DFT results

trigonal B2 C8 Hg1 N8 [P-3m1] (+1.5% biaxial strain parallel to (0001)) was studied in PET-MAD-S 1.6+D3(BJ) (machine-learned potential), where its volume equals 17 Å³ per atom.

hexagonal Al3 Pd2 Rh1 Zr3 [P-62m] was studied in optB88-vdW, where its volume equals 18 Å³ per atom.

rhombohedral Al5 N2 P3 [R3m] was studied in DFT (PBEsol), where its volume equals 16 Å³ per atom.

orthorhombic Hf1 Ni1 Pt1 Zn1 [Imm2] was studied in hybrid DFT (HSE06), where its volume equals 15 Å³ per atom.

rhombohedral Al3 Pd1 Zr2 [R-3m] (uniaxial [1-100] strain of +3%) was studied in hybrid DFT (HSE06), where its volume equals 18 Å³ per atom.

Within DFT (r2SCAN), hexagonal Cs1 Gd1 S2 [P6_3/mmc] is found to have a volume of 30 Å³ per atom. In experiments on Cs1 Gd1 S2 (P63/mmc), the volume is 29.35 Å³/atom (293 K, diffraction).

Within DFT (r2SCAN), CuBS2 [I-42d] is found to have a volume of 14 Å³ per atom.

CuPt-ordered InAlP2 was studied in SevenNet-0 (machine-learned potential), where its volume equals 24 Å³ per atom.

Within DFT (r2SCAN), orthorhombic Al2 As1 Sb1 [Pmm2] is found to have a volume of 26 Å³ per atom.

rhombohedral Al2CO (aluminum monoxycarbide) [R-3m] was studied in hybrid DFT (HSE06), where its volume equals 10 Å³ per atom.

Within HISS, monoclinic Ga1 In1 Sb2 [Cm] is found to have a volume of 31 Å³ per atom.

Within LC-ωPBE, monoclinic BiNbO4 (bismuth niobate) [C2/c] is found to have a volume of 13 Å³ per atom. In experiments on BiNbO4 (P-1), the volume is 13.55 Å³/atom (diffraction).